Simulation summary

Calculations on half-Heusler BiLiMg with DFT-HSE06 yield a calculated VBM–CBM gap of 0.7 eV. Experimentally, it has a band gap of 0.4 eV (antifluorite type).
Calculations on H4K2Zn in P2_1/m with DFT-r2SCAN yield an ε_elec from r2SCAN of 2.76.
With r2SCAN+rVV10, we obtain for Cs2NaYCl6 in Fm-3m an E_form of -2.5 eV per atom. Experimentally, Cs2NaYCl6 (Fm-3m) has a formation enthalpy of -2400 kJ/mol, or -2.5 eV/atom (ideal cryolite (elpasolite), cubic, single crystal, 298 K, solution calorimetry with thermochemical cycle).
With DFT-r2SCAN, we obtain for F4Pb in I4/mmm an atomic volume of 15 A^3/atom. Experiment gives it a volume of 14.48 Å³/atom (diffraction).
With HSE (33% exact exchange) defect energies in mass action, we obtain for sodium-doped SnS with a dopant concentration of 10^18.7 cm⁻³, annealed at 250 °C after growth at 370 °C, an anion share of 1 and a hydrogen partial pressure of 10^0 bar (remark: hydrogen from H2 or its compound with the anion, whichever gives it the lower chemical potential) a log10 of the free hole concentration p in cm⁻³ of 18.78, a log10(compensating charge concentration [cm^-3]) of 12.6, a log10 of the solubility limit in cm⁻³ of 19.33 and a chemical-potential supersaturation of -0.157 eV.
With our DFT code (PBE-D4), we obtain for ITW-type SiO2 with 0 NH bridges a bulk modulus B (isotropic strain) of 12.1 GPa, a static relative permittivity of 3.41 and a theoretical density of 1.87 g cm⁻³.
Calculations on K2O6PV in P2_1/m with DFT-r2SCAN yield an atomic volume of 15 A^3/atom. When K2O6PV (P21/c) is measured, the volume is 16.20 Å³/atom (296 K, diffraction).
With VASP (HSE06 on PBE+U geometries), we obtain for the 20 nm Ga17In19N36 film with Ba–O defect complexes a defect level position above E_v of 0.6745 eV and an activation energy for electron capture of 0.0922 eV.
Calculations on Cl5KNa4 in R-3m with DFT-r2SCAN yield an atomic volume of 24 A^3/atom.
With DFT-HSE06, we obtain for Ba3Te4I2 in C2/c a calculated VBM–CBM gap of 1.7 eV.
Calculations on a neutral Si vacancy in LiSiBO4 in R3 (Si-rich) with DFT-r2SCAN yield a formation energy of 12.8 eV.
Calculations on TlThSbO6 in P312 with DFT-HSE06 yield a calculated VBM–CBM gap of 3.9 eV.